Calculations on ordered Ba0.5Ca0.5S (space group P63/mmc) with HISS (remark: without LO-TO splitting) yield a highest Γ-point phonon frequency of 320 cm^-1. Calculations on Zr2AgAl (space group P4/mmm) (+0.5% uniaxial strain along [110]) with PET-OMAD-S (machine-learned potential) (remark: without LO-TO splitting) yield a highest Γ-point phonon frequency of 315 cm^-1. With PBEsol, we obtain for KBaSb (space group P63/mmc) (remark: without LO-TO splitting) a highest Γ-point phonon frequency of 177 cm^-1. Calculations on HfTeSe (space group C2/m) (+1.5% biaxial strain in the (100) plane, other dimensions held) with rVV10 (remark: without LO-TO splitting) yield a highest Γ-point phonon frequency of 187 cm^-1. Calculations on Sc3C2 (space group P-3m1) (at 10 GPa) with HSE06 (remark: without LO-TO splitting) yield a highest Γ-point phonon frequency of 609 cm^-1. Calculations on ordered Mg0.25Zn0.75S (space group R3m) with PET-MAD-S 1.6 (machine-learned potential) (remark: without LO-TO splitting) yield a highest Γ-point phonon frequency of 393 cm^-1. With MACE-MPA-0 (machine-learned potential), we obtain for LuTaS4 (space group P2/c) (remark: without LO-TO splitting) a highest Γ-point phonon frequency of 387 cm^-1. With PET-OMAD-S+D3(BJ) (machine-learned potential), we obtain for MgLa2SnO6 (space group R-3) (remark: without LO-TO splitting) a highest Γ-point phonon frequency of 653 cm^-1. In the lab, MgLa2SnO6 (P21/c) shows a highest zone-centre phonon of 668.6 cm⁻¹ (powder, Raman). With r²SCAN, we obtain for strontium hafnate (space group Cmcm) (-2% biaxial strain in the (001) plane) (remark: without LO-TO splitting) a highest Γ-point phonon frequency of 845 cm^-1. With PBEsol, we obtain for Pt2NiGa (space group P4/mmm) (+2.25% shear strain between [001] and [100]) (remark: without LO-TO splitting) a highest Γ-point phonon frequency of 238 cm^-1. Calculations on La2Sc2Sn2N (space group I4/mmm) with PBEsol (remark: without LO-TO splitting) yield a highest Γ-point phonon frequency of 362 cm^-1. With LDA, we obtain for hcp gold (space group P63/mmc) (+0.5% uniaxial strain along [11-20]) (remark: without LO-TO splitting) a highest Γ-point phonon frequency of 162 cm^-1. With SevenNet-0+D3(BJ) (machine-learned potential), we obtain for Mg2Si (space group Fm-3m) (remark: without LO-TO splitting) a highest Γ-point phonon frequency of 254 cm^-1. Experiment gives it a highest zone-centre phonon of 267 cm⁻¹ (at 300 K). Calculations on Rb2SeF4Br2 (space group I4/mmm) with vdW-DF3-opt2 (remark: without LO-TO splitting) yield a highest Γ-point phonon frequency of 478 cm^-1. Calculations on AgCuIn (space group I4mm) (-3% biaxial strain in the (100) plane) with PBEsol (remark: without LO-TO splitting) yield a highest Γ-point phonon frequency of 173 cm^-1. With r²SCAN, we obtain for Sc2ZrN3 (space group Immm) (-1% uniaxial strain along [010]) (remark: without LO-TO splitting) a highest Γ-point phonon frequency of 552 cm^-1. With PBEsol, we obtain for Cd4MgZnSe5Te (space group Cm) (-3% biaxial strain in the (001) plane, other dimensions held) (remark: without LO-TO splitting) a highest Γ-point phonon frequency of 324 cm^-1. Calculations on ZrTiCSe (space group P-6m2) with PBEsol (remark: without LO-TO splitting) yield a highest Γ-point phonon frequency of 573 cm^-1. Calculations on KNa4I5 (space group R-3m) with r²SCAN (remark: without LO-TO splitting) yield a highest Γ-point phonon frequency of 167 cm^-1. With PBEsol, we obtain for KSc2NbO6 (space group C2/m) (remark: without LO-TO splitting) a highest Γ-point phonon frequency of 791 cm^-1. With PET-OMat-S (machine-learned potential), we obtain for HfTa2N (space group P4/nmm) (remark: without LO-TO splitting) a highest Γ-point phonon frequency of 544 cm^-1. Calculations on BAl3P3As (space group Pm) with LDA (remark: without LO-TO splitting) yield a highest Γ-point phonon frequency of 634 cm^-1. With HSE06, we obtain for HfPtNiIn (space group F-43m) (remark: without LO-TO splitting) a highest Γ-point phonon frequency of 160 cm^-1. Calculations on Mg2PdO4 (space group Cmmm) with WC (remark: without LO-TO splitting) yield a highest Γ-point phonon frequency of 596 cm^-1.